DFT results

PbSr2 (001) surface [Pnma], 20.2 Å film by TASK => computed smallest direct gap 0.677 eV
Mg2CdZnSe4 [Cm], (010) surface, 6.3 Å film by LDA => computed smallest direct gap 2.360 eV
NaO (110) surface [Cmce], 4.3 Å film by HSE06 => computed smallest direct gap 3.058 eV
AlGaS4Sr (101) surface [P4/nbm], 9.2 Å film by HSE12s+SOC => computed smallest direct gap 3.588 eV
KNaCu2Te2 [P-3m1], (11-20) surface, 8.8 Å film by SCAN+rVV10 => computed smallest direct gap 1.775 eV
Bi2S3Sb4Te6 [Cm], sheet, 1 layer by HISS => computed smallest direct gap 1.309 eV, hole mass (harmonic mean over directions) 0.247 m_e
O3SnTa [C2] by HSE12 => computed smallest direct gap 0.333 eV
delafossite CuO2Sc (11-20) surface [R-3m], 8.0 Å film by r2SCAN+D3(BJ)-ATM => computed smallest direct gap 2.493 eV [experiment: bulk CuO2Sc (3-layer polytype, R-3m): optical gap = 3.88 eV (powder, UV-vis absorption spectra)]
Bi3O6Sc (010) surface [P2_1/c], 12.3 Å film by PBEsol (remark: doubtful: the cell isn't fully relaxed) => computed smallest direct gap 2.305 eV
GeO8Sn2Zn2 (100) surface [C2/m], 10.4 Å film by PBEsol => computed smallest direct gap 1.951 eV
ordered Rb0.5Na0.5HgBr3 [R-3] by r2SCAN+D3(BJ) => computed smallest direct gap 2.614 eV
N2OTaY (110) surface [Pmc2_1], 9.4 Å film by r2SCAN+D3(BJ) => computed smallest direct gap 2.780 eV [experiment: bulk N2OTaY (alloy, Pnma): band gap = 2.1 eV (diffuse reflectance)]
Cs2CdAsH [P21/m] by N12-SX => computed smallest direct gap 2.163 eV
Na2O3Ti, (001) film, about 8 Å thick, with Li for the outermost Na by HSEsol => computed smallest direct gap 5.250 eV
HNa2PZn (010) surface [P2_1/m], 9.9 Å film by HSE06 => computed smallest direct gap 2.472 eV
ScSbO4 [P21/c] by HSE06 => computed smallest direct gap 4.177 eV, hole mass (harmonic mean over directions) 1.748 m_e
SrGaAlSe4 [P4/nbm], (101) surface, 12.0 Å film by HSE12 => computed smallest direct gap 3.188 eV
BiInTe3 [P21/m], sheet, 1 layer by LDA => computed smallest direct gap 0.540 eV
ordered Ga0.4Al0.6P0.2As0.8 [R3m] by HSE06 => computed smallest direct gap 1.960 eV
In2Se (0001) surface [P6_3/mmc], 5.6 Å film by HSE06 => computed smallest direct gap 1.532 eV
AsSb3Se6 [P2_1/m] by HISS => computed smallest direct gap 0.699 eV, hole mass (harmonic mean over directions) 0.372 m_e
In2PAs [Pmn21], (110) surface, 8.2 Å film by HISS => computed smallest direct gap 1.594 eV
CdGe2O6Sn (001) surface [C2/c], 10.5 Å film by HISS => computed smallest direct gap 3.193 eV
MgZn2Te3 [I-4m2], (100) surface, 6.5 Å film by HISS => computed smallest direct gap 3.036 eV